Simulation summary

Measurements on MgZnO2 (alloy, P63mc) find a band gap of 4.5 eV (film). According to HISS, MgZnO<sub>2</sub> (100) (No. 129) (4.5 Å film) has a calculated smallest direct gap of 2.164 eV.
At the rev-vdW-DF2 level, a neutral missing Sb atom in Sc<sub>10</sub>Sn<sub>3</sub>Sb<sub>3</sub> (No. 189) (32-atom cell, from the pure elements) (remark: doubtful: it includes the strain energy of another functional's geometry) shows a formation energy of 4.0 eV.